First-principles data

r²SCAN run on Na2Mg(CO3)2 in R-3m finished: formation energy = -2.02 eV per atom
r²SCAN run on KLiTe in P4/nmm finished: formation energy = -1.27 eV per atom
HSE06 run on Ba2BiI in R-3m finished: computed band gap = 1.36 eV
r²SCAN run on CeAlSi2 in P-3m1 (remark: the magnetic order is undecided) finished: magnetic moment = 0.25 μB per atom
Boltzmann equation in r2SCAN run on calcite-type ScBO3 finished: mean lattice thermal conductivity in r2SCAN at 300 K = 17.9 W/(m K), ratio of the best direction's lattice thermal conductivity to the worst's at 300 K by the Boltzmann equation in r2SCAN = 1.07, lattice thermal conductivity in its worst direction at 300 K by the Boltzmann equation in r2SCAN = 17.16 W/(m K), mean width of the phonons, as a share of their frequency, at 300 K by the Boltzmann equation in r2SCAN = 1.1 %; vs measured: thermal conductivity 23 W/(m K) (along c, 300 K, absolute steady-state longitudinal heat flow)
r2SCAN+rVV10 run on Cs2KYI6 in Fm-3m finished: volume = 49.0 Å³ per atom
r2SCAN+rVV10 run on Sr2TaN3 in C2/c finished: bulk modulus = 81 GPa
PBEsol, fully quasi-harmonic run on ScAu2Al in Fm-3m finished: mean linear thermal expansion at 300 K in the full quasi-harmonic approximation by PBEsol = 18.7 10⁻⁶/K
r²SCAN run on K2SnF6 in P-3m1 finished: magnetic moment = 0.00 μB per atom
PBEsol, Reuss's bound at 300 K run on PaAs in Fm-3m finished: Reuss bulk modulus at 300 K by PBEsol = 123 GPa
PBE run on Y3Al in P6_3/mmc finished: formation energy = -0.20 eV per atom
r2SCANh run on Ca2BiCl in R-3m finished: magnetic moment = 0.00 μB per atom
r²SCAN run on TmPt2Si2 (102) in I4/mmm finished: work function = 4.15 eV
r²SCAN run on L12 LuAl3 in Pm-3m finished: volume = 18.0 Å³ per atom
an independent-particle absorption spectrum (r2SCAN, shifted to HSE06's gap) run on NaSbF6 in Fm-3m, gap: HSE06, wavelength: 589, thickness: 500 finished: computed height of the onset of absorption above the band gap = 0.71 eV, spread of the onset of absorption between polarisations = 0.00 eV, absorption coefficient at 589 nm = 0.00 per μm, limiting solar efficiency of a film 500 nm thick = 0.0 %, refractive index at 589 nm = 1.33, birefringence at 589 nm = 0.000
r²SCAN run on L10 PtHg finished: volume = 17.6 Å³ per atom; vs measured: volume 16.88 Å³/atom (diffraction)